{"compound": "tetragonal tungsten triselenide", "space_group": "P-421m", "method": "DFT (PBE)", "hole mass (harmonic mean over directions) [m_e]": 1.466}
{"compound": "cubic HfNiSi", "space_group": "F-43m", "system": "-3% biaxial strain in the (001) plane", "method": "DFT (PBEsol)", "hole mass (harmonic mean over directions) [m_e]": 0.650, "energy relative to the unstrained cell [meV/atom]": 30.76, "mean in-plane stress, positive in tension [GPa]": -10.86}
{"compound": "rhombohedral Nb2CB", "space_group": "R-3m", "method": "DFT (PBE)", "density of states within about 0.2 eV of the Fermi level [states/eV per atom]": 0.402, "mean Fermi velocity [10⁵ m/s]": 4.971}
{"compound": "PtZrTiS6", "system": "ultrathin sheet, +0.75% biaxial strain in its plane", "method": "GLLB-SC", "electron effective mass [electron masses]": 1.18}
{"compound": "orthorhombic K2TaNbO6", "space_group": "Amm2", "system": "+1.5% biaxial strain in the (001) plane, other dimensions held", "method": "DFT (PBEsol)", "remark": "without LO-TO splitting", "highest zone-center phonon [cm⁻¹]": 837}
{"compound": "tetragonal Sr2RuNbO6", "space_group": "I4/m", "method": "SevenNet-l3i5 (machine-learned potential)", "volume [Å³ per atom]": 13}
{"compound": "trigonal Mg8S7Se", "space_group": "P3m1", "method": "PET-OMat-S (machine-learned potential)", "formation energy [eV per atom]": -1.4}
{"compound": "orthorhombic scandium orthotantalate", "space_group": "Cmmm", "system": "-2% biaxial strain in the (100) plane", "method": "GW (G0W0@PBE)", "calculated band gap [eV]": 4.1}
{"compound": "SnSiO4", "space_group": "Pc", "system": "-1% biaxial strain in the (001) plane", "method": "DFT (PBEsol)", "electron effective mass [electron masses]": 0.58}
{"compound": "orthorhombic Hf2SnGeO8", "space_group": "Cmmm", "system": "+0.5% biaxial strain in the (001) plane", "method": "DFT (PBEsol)", "static dielectric constant": 19}
{"compound": "trigonal InGaP2", "space_group": "P3m1", "system": "-1% uniaxial strain along [0001]", "method": "r2SCAN meta-GGA", "energy relative to the unstrained cell [meV/atom]": 1.195, "uniaxial stress, positive in tension [GPa]": -1.613}
{"compound": "ZnV2O4", "space_group": "I41/amd", "system": "+1.2% uniaxial strain along [110]", "method": "DFT-LDA", "density of states within about 0.4 eV of the Fermi level [states/eV per atom]": 0.686, "largest spin moment on one atom [μB]": 1.459, "experiment": "unstrained ZnV2O4 (I41/amd): ordered moment 0.65 μB (for V, 1.8 K, neutron powder diffraction)"}
{"compound": "monoclinic HfWZr2S8", "space_group": "C2/m", "method": "DFT (PBE)", "density of states within about 0.4 eV of the Fermi level [states/eV per atom]": 0.375}
{"compound": "hexagonal CrWN2", "space_group": "P-6m2", "system": "-1.5% biaxial strain in the (0001) plane, other dimensions held", "method": "revPBE", "magnetic moment [μB per atom]": 0.2}
{"compound": "orthorhombic SiGe3O8", "space_group": "Immm", "system": "-3% biaxial strain in the (001) plane, other dimensions held", "method": "DFT (PBE)", "electron effective mass [electron masses]": 0.32}
{"compound": "ZrAg3B2", "space_group": "P6/mmm", "method": "PET-OMat-S (machine-learned potential)", "remark": "without LO-TO splitting", "highest zone-center phonon [cm⁻¹]": 508}